First-principles data

Within PET-MAD-S 1.6 (machine-learned potential), ordered Cd0.75Zn0.25S (#115) is found to have an atomic volume of 23.8 Å³ per atom.
When unstrained NiCN2 (P63/mmc) is measured, the volume is 9.98 Å³/atom (293 K, diffraction). nickel carbodiimide (NiCN2) (#166) (-1.5% biaxial strain parallel to (0001)) was studied in GAM, where its atomic volume equals 10.2 Å³ per atom.
As measured, LiO (P63/mmc) has a volume of 8.37 Å³/atom (diffraction). Within CAM-B3LYP, LiO (P-6m2) is found to have an atomic volume of 8.1 Å³ per atom.
Within DFT-LDA, CoRhAs2 (#31) is found to have an atomic volume of 14.0 Å³ per atom.
Experimentally, unstrained Si (Ia-3) has a volume of 18.26 Å³/atom (diffraction). Within MACE-MPA-0 (machine-learned potential), silicon-III ([001] axis strained uniaxially by +1.5%) is found to have an atomic volume of 18.6 Å³ per atom.
Experiment gives RuO2 (P42/mnm) a volume of 10.46 Å³/atom (diffraction). rutile-type ruthenium(IV) oxide was studied in SG4, where its atomic volume equals 10.3 Å³ per atom.
Measurements on unstrained LaAlO3 (R-3c) find a volume of 11.05 Å³/atom (diffraction). Within r²SCAN, rhombohedral LAO (#167) (-4.5% biaxial strain parallel to (0001)) is found to have an atomic volume of 10.2 Å³ per atom.
chalcopyrite CuGaTe2 (I-42d) (+3% uniaxial strain along [110]) was studied in GGA-PBEsol, where its atomic volume equals 27.1 Å³ per atom.
Within r²SCAN, Ti2TaC3 (#164) is found to have an atomic volume of 10.5 Å³ per atom.
ordered HgS0.25Se0.25Te0.5 (#121) ([110] axis strained uniaxially by -2.4%) was studied in Stillinger-Weber (force field), where its atomic volume equals 29.7 Å³ per atom.
ordered Ta0.5Nb0.5As0.5P0.5 (#8) was studied in DFT-LDA, where its atomic volume equals 16.1 Å³ per atom.
When GeO2 (P42/mnm) is measured, the volume is 9.23 Å³/atom (diffraction). germania (GeO2) (#61) was studied in r2SCAN+SOC, where its atomic volume equals 9.7 Å³ per atom.
Mg2ZnCdO4 (I-4) was studied in DFT-LDA, where its atomic volume equals 12.5 Å³ per atom.
Within GGA-PBEsol, ZrIrZnIn (#216) is found to have an atomic volume of 17.0 Å³ per atom.
Within DFT-LDA, BaWS4 (#141) is found to have an atomic volume of 29.9 Å³ per atom.
Within HSE, ScPdCu2Ni2 (#44) is found to have an atomic volume of 13.2 Å³ per atom.
ordered AlP0.5Sb0.5 (#160) (-1.2% biaxial strain parallel to (0001)) was studied in GGA-PBEsol, where its atomic volume equals 24.1 Å³ per atom.
Measurements on unstrained ZnS (10-layer polytype, P63mc) find a volume of 19.76 Å³/atom (diffraction). ZnS (R3m) (+1.5% biaxial strain in the (0001) plane) was studied in HSE, where its atomic volume equals 20.4 Å³ per atom.
LaYPtCu (#38) was studied in r²SCAN, where its atomic volume equals 23.5 Å³ per atom.
Experiment gives YAlO3 (P63/mmc) a volume of 12.34 Å³/atom (diffraction). yttrium orthoaluminate (YAlO3) (#26) was studied in PET-OMat-S (machine-learned potential), where its atomic volume equals 11.3 Å³ per atom.
In experiments on MgAl2O4 (Fd-3m), the volume is 9.87 Å³/atom (diffraction). magnesium aluminum oxide (MgAl2O4) (#160) was studied in GGA-PBEsol, where its atomic volume equals 9.5 Å³ per atom.
InGa2SbAs2 (#8) was studied in r²SCAN, where its atomic volume equals 26.6 Å³ per atom.
Within TM, YScIn2N4 (#10) (-1.2% biaxial strain parallel to (001)) is found to have an atomic volume of 12.6 Å³ per atom.
Within GGA-PBEsol, ordered Ge0.5Si0.5C (#115) (+1% biaxial strain parallel to (001)) is found to have an atomic volume of 11.2 Å³ per atom.